CrSe2Te4W2 (P3m1, trigonal), spins ferromagnetic | r²SCAN+rVV10 | net magnetic moment 0.23 μB/atom
AlRhU (P-62m, hexagonal), +1.5% uniaxial strain along [0001] | optB88-vdW | net magnetic moment 0.63 μB/atom; vs measured: unstrained AlRhU (P-62m): saturation moment per atom = 0.35 μB (single crystal, 2 K, SQUID magnetometry)